(111)-oriented orthorhombic Hg2GeO4 surface (Fddd), terminated by Hg over O by r2SCAN → Δz of surface Hg (positive away from the slab center) -0.71 Å
SiC (F-43m), Li migration by the interstitial mechanism, 3C, charge +1 by HSE06 → 3D migration barrier 2.01 eV
(001)-oriented triclinic Y4MgV3O12 surface (P-1), terminated by 0.5 O (out of 2 O) over Y2O2, 2 O and 2 V, from the bulk band edges by r2SCAN+U → VBM depth below vacuum 4.10 eV
orthorhombic Zn2TaN3 (Cmc21), Zn-on-N antisite (ZnN), Wyckoff position 4a (0, 0.35, 0.86) by HSE06 (remark: further charges may be stable) → (+3/+2) CTL above the VBM 1.53 eV, (+3/+2) CTL below the CBM 1.96 eV, (+2/+1) CTL above the VBM 1.86 eV, (+2/+1) CTL below the CBM 1.64 eV, (+1/0) CTL above the VBM 2.50 eV, donor ionization energy (+1/0) 0.99 eV
triclinic C20H14N2O8 (P-1), C monovacancy (VC), 2i site, fractional coordinates 0.1, 0.98, 0.46, in equilibrium with the competing phases the host would decompose into by r2SCAN+rVV10 with HSE06 band edges (remark: further charges may be stable) → formation energy at the VBM for charge state 0 0.45 eV
hexagonal YCuAl (P-62m), isolated S solute atom by r2SCAN (remark: it replaces Cu; with a chemical potential of -0.52 eV for the replaced atom) → solution energy referenced to the solute's elemental chemical potential -3.01 eV
hexagonal La2O3, N-N pair (NO–NO) by HSE06 (remark: the host may rearrange around N_O–N_O(+8); N_O–N_O(+8) may not be converged; N_O(+4) may not be converged; a level of N_O–N_O may be missing) → E_bind (energy cost of separating the pair) for (N_O-N_O)⁺⁸ from N_O⁺⁴ + N_O⁺⁴ -0.82 eV
MgB4 (Pnma), Mg migration by the interstitial mechanism, path: the easiest by r2SCAN on a learned potential's paths → activation barrier for hopping 0.32 eV
(110)-oriented orthorhombic Mg3Sn2O7 surface (Cmc21), terminated by O over Mg, from the bulk band edges by HSE06 → VBM depth below vacuum 8.07 eV
In3SCl7 (P3m1) by r2SCAN+rVV10 → formation energy from the elements -1.34 eV/atom
monoclinic NaGa(NH2)4 (P21/c) by r2SCAN+rVV10 → cell volume per atom 9.6 Å³ per atom; vs measured: volume 10.40 Å³/atom (diffraction)
monoclinic CaTe2O5 (P21/c), N-for-O substitution (NO), on the 4e position, fractional coordinates 0.2, 0.52, 0.85 by r2SCAN with HSE06 band edges → acceptor ionization energy (0/-1) 1.53 eV, (0/-1) CTL below the CBM 3.19 eV
triclinic RbHg2NpBr8 (P-1) by r2SCAN+rVV10 → magnetic moment on the neptunium atom 3.75 μ_B
orthorhombic AlTaO4 (Pbcn), Ni-for-Ta substitution (NiTa), growth conditions giving the lowest defect formation energy by r2SCAN with HSE06 band edges (remark: further charges may be stable) → defect formation energy E^f for a mid-gap Fermi level 2.05 eV
güggenite (Cu2MgO3), (100) surface, terminated by Cu2MgO3 over Cu2MgO3, from the bulk band edges by HSE06 → electron affinity (EA) 2.06 eV
orthorhombic La2Rh3Si5 (Ibam), neutral Si monovacancy (VSi), Wyck. 4b, frac. coords. 0.5 0 0.25, Si-rich environment by r2SCAN → ΔEf 1.87 eV